How well do first-principles methods describe C26H6F10N2 (P-1)?

Volume: calculated: r2SCAN+rVV10 11.22 Å³/atom | measured: 11.74 Å³/atom (100 K, diffraction)